Computed values

crystal, symmetry, case, functional, result, measured
Ni3Pd, "P4/mmm, no. 123", -, DFT-r2SCAN, total magnetic moment per atom 0.64 Bohr magnetons per atom, "Ni0.75Pd0.25 (alloy, Fm-3m): saturation moment per atom 0.59 μB"
BaPdCd2, "Cmcm, no. 63", -, DFT-r2SCAN, V/N 26.3 Å³/atom, -
TaPt3 (010), "Pmmn, no. 59", -, DFT-r2SCAN, work function 5.08 eV, -
Y7GeW8O32, P1, -, r2SCAN+U, formation energy from the elements -2.77 eV atom⁻¹, -
LiMg2Pd2, I4/mmm, -, DFT-r2SCAN, formation energy from the elements -0.48 eV atom⁻¹, -
LuMn26Co27, "R3m, no. 160", -, DFT-r2SCAN, rigidity modulus 98 GPa; E 249 GPa, -
TlCuZn10S12, "Cm, no. 8", -, r2SCANh, density 4.51 g/cc; decomposition energy ΔEd (compound minus competing phases) 23 meV/atom, -
beta-Si3N4, P63/m, -, DFT-HSE06, calculated energy band gap 5.77 eV, Si3N4 (amorphous): band gap 5.0 eV (stoichiometric)
Ba3Pt2 (11-20), "R-3, no. 148", -, r2SCAN+rVV10, surface formation energy 0.58 J/m2, -
LiFeSiO4, "Pnma, no. 62", -, DFT-HSE06, calculated energy band gap 4.00 eV, -
Mn3Al2Ge3O12 garnet, -, neutral V(O) defect, r2SCAN+U, net magnetic moment of the vacancy supercell relative to the pristine supercell 0.00 Bohr magnetons, -
Ba4Ge3O10, "C2/c, no. 15", -, "r2SCAN, harmonic", "r2SCAN-calculated lowest optical vibrational frequency at Γ (minus sign for imaginary modes) 30 cm^-1; r2SCAN wavenumber of the highest optical mode at Γ excluding the non-analytical term 775 cm^-1; min. cell-doubling phonon freq. (r2SCAN, imaginary as negative) 16 cm^-1; frequency of the most unstable phonon mode from r2SCAN (negative, or 0 if all modes are stable) 0 cm^-1; maximum phonon frequency (r2SCAN) 804 cm^-1; r²SCAN mean phonon frequency 315 cm^-1", -
Mg4Be3ZnH16, "Pm, no. 6", -, HSEsol, formation energy from the elements -0.14 eV atom⁻¹, -
Sn(SO4)(SeO4), "P-3, no. 147", -, r2SCAN+rVV10, density 4.11 g/cc; decomposition energy ΔEd (compound minus competing phases) 31 meV/atom; crystal binding energy relative to isolated atoms 4.12 eV atom⁻¹, -
Ba2YBiO6, "R-3, no. 148", -, DFT-PBEsol, total magnetic moment per atom 0.00 Bohr magnetons per atom, -
KThCuPo3 (011), "Cmcm, no. 63", -, r2SCAN+rVV10, surface formation energy 0.42 J/m2, -
Hf4CdGaBi2N2, "P6_3/mmc, no. 194", -, DFT-r2SCAN, total magnetic moment per atom 0.00 Bohr magnetons per atom, -
CaBe2N2, "I4/mcm, no. 140", -, r2SCANh, calculated direct band gap 2.42 eV; density 2.69 g/cc; decomposition energy ΔEd (compound minus competing phases) 29 meV/atom, -
LiLa2FeO6, "Pmna, no. 53", -, r2SCAN+U, V/N 11.5 Å³/atom, -
CuB24N24, P-31m, -, r2SCAN+D4, V/N 8.8 Å³/atom, -
MgSe, P63/mmc, -, HSEsol, optical permittivity ε_opt 4.71; wavenumber of the lowest optical phonon at the Γ point 83 cm^-1; max. Gamma-point phonon frequency (incl. LO/TO splitting) 348 cm^-1, "MgSe (rock-salt, Fm-3m): electronic permittivity 5.95"
TiSnF6, P213, -, DFT-r2SCAN, formation energy from the elements -3.19 eV atom⁻¹, -
Ag3InF6, "P4_2/mcm, no. 132", -, DD-RSH-CAM with spin-orbit coupling, calculated energy band gap 4.66 eV, -
AgPb3F8, "P4/mbm, no. 127", -, HSE06+D3, calculated energy band gap 2.66 eV, -
CdZnBe2O4, "Pc, no. 7", -, DFT-HSE06, calculated direct band gap 3.81 eV, -
Ti5V7Ge8C8, P-3m1, -, DFT-r2SCAN, bulk modulus K 180 GPa, -
Li4Ag5CuCd4In10S24, P-4, neutral Ag vacancy, r2SCAN+rVV10, net magnetic moment of the vacancy supercell relative to the pristine supercell 0.94 Bohr magnetons, -
Ca3ScAlSiS8, P21/m, -, DFT-r2SCAN, density 2.36 g/cc; decomposition energy ΔEd (compound minus competing phases) -1 meV/atom; crystal binding energy relative to isolated atoms 4.88 eV atom⁻¹, -
Pd3Se2, "R32, no. 155", -, DFT-r2SCAN, formation energy from the elements -0.30 eV atom⁻¹, -
Mg8Al11Sn8As27, "I-4, no. 82", -, r2SCAN+rVV10, density 4.20 g/cc; crystal binding energy relative to isolated atoms 3.53 eV atom⁻¹, -
TiPd5Au4, "Cmmm, no. 65", -, DFT-r2SCAN, V/N 15.9 Å³/atom, -
KBa4Sr3Bi3Te3, P21/m, -, r2SCAN+rVV10, total magnetic moment per atom 0.00 Bohr magnetons per atom, -